{"compound": "Pb2NbSnO6", "space_group": "P4/mmm", "system": "under 2.5 GPa pressure", "method": "PET-OMat-S (machine-learned potential)", "volume [Å³ per atom]": 13.9}
{"compound": "ZrRu2Nb2N5", "space_group": "Imm2", "method": "PBE", "volume [Å³ per atom]": 10.6}
{"compound": "BiFeVO5", "space_group": "P-1", "method": "PBE+U", "volume [Å³ per atom]": 14.7}
{"compound": "InS (indium monosulfide)", "space_group": "P63/mmc", "lab value": "InS (Pnnm): volume = 23.29 Å³/atom (diffraction)", "method": "r2SCAN+rVV10+SOC", "volume [Å³ per atom]": 26.4}
{"compound": "fluorite-type PtAl2", "space_group": "Fm-3m", "system": "-2% biaxial strain in the (001) plane", "lab value": "unstrained PtAl2 (Fm-3m): volume = 17.20 Å³/atom (diffraction)", "method": "PBEsol", "volume [Å³ per atom]": 17.0}
{"compound": "Mg2CdZnO4", "space_group": "P4/mmm", "system": "-1% biaxial strain parallel to (110)", "method": "PBEsol", "volume [Å³ per atom]": 10.5}
{"compound": "rock-salt zirconium carbide", "space_group": "Fm-3m", "lab value": "volume = 12.98 Å³/atom (298 K, diffraction)", "method": "PBEsol", "volume [Å³ per atom]": 12.7}
{"compound": "cubic STO", "system": "+1.6% biaxial strain parallel to (110)", "lab value": "unstrained SrTiO3 (Pm-3m): volume = 11.85 Å³/atom (diffraction)", "method": "PBEsol", "volume [Å³ per atom]": 12.1}
{"compound": "hcp silver", "system": "-1.5% biaxial strain parallel to (0001)", "lab value": "unstrained Ag (P63/mmc): volume = 17.81 Å³/atom (diffraction)", "method": "GFN1-xTB (tight binding)", "volume [Å³ per atom]": 18.7}
{"compound": "A15 Zr3Sn", "space_group": "Pm-3n", "lab value": "volume = 22.31 Å³/atom (diffraction)", "method": "WC", "volume [Å³ per atom]": 21.6}
{"compound": "LiGaS2", "space_group": "P-3m1", "system": "+1.5% biaxial strain in the (0001) plane", "lab value": "unstrained LiGaS2 (Pna21): volume = 19.90 Å³/atom (diffraction)", "method": "PBEsol", "volume [Å³ per atom]": 16.5}
{"compound": "L12 Ni3Mn", "space_group": "Pm-3m", "system": "+1% biaxial strain in the (111) plane", "lab value": "unstrained Ni3Mn (Pm-3m): volume = 11.60 Å³/atom (diffraction)", "method": "MEAM (force field)", "volume [Å³ per atom]": 11.4}
{"compound": "SnGe", "space_group": "P-6m2", "system": "+3% biaxial strain parallel to (11-20)", "method": "PET-OMat-S (machine-learned potential)", "volume [Å³ per atom]": 31.4}
{"compound": "BaSrZrSnO6", "space_group": "Pmmm", "method": "SevenNet-0 (machine-learned potential)", "volume [Å³ per atom]": 14.7}
{"compound": "Li4MgZnSiGeO8", "space_group": "Pm", "system": "under 4.5 GPa pressure", "method": "rigid-ion Morse (force field)", "volume [Å³ per atom]": 10.2}
{"compound": "face-centered cubic copper", "lab value": "volume = 11.60 Å³/atom (diffraction)", "method": "PBE", "volume [Å³ per atom]": 12.0}
{"compound": "Cs6CoZnCl10", "space_group": "I-42m", "system": "uniaxial strain ε = -0.8% along [110]", "method": "PET-OMat-S (machine-learned potential)", "volume [Å³ per atom]": 36.5}
{"compound": "BaSrZr2O6", "space_group": "Cmmm", "method": "SevenNet-l3i5 (machine-learned potential)", "volume [Å³ per atom]": 15.0}
{"compound": "Sn2GeSiO8", "space_group": "Cmm2", "method": "PBE", "volume [Å³ per atom]": 10.9}
{"compound": "CSi5", "space_group": "P3m1", "method": "RPBE", "volume [Å³ per atom]": 17.3}
{"compound": "TiSiC2", "space_group": "P3m1", "method": "PBE", "volume [Å³ per atom]": 11.8}
{"compound": "Co2Pt2PdNi", "space_group": "C2/m", "system": "-0.5% biaxial strain parallel to (001)", "method": "MACE-MPA-0 (machine-learned potential)", "volume [Å³ per atom]": 13.4}
{"compound": "TiNbCN", "space_group": "Cm", "system": "+0.75% biaxial strain parallel to (001)", "method": "r²SCAN", "volume [Å³ per atom]": 10.5}
{"compound": "ScGa3O6", "space_group": "Cm", "method": "GFN1-xTB (tight binding)", "volume [Å³ per atom]": 10.3}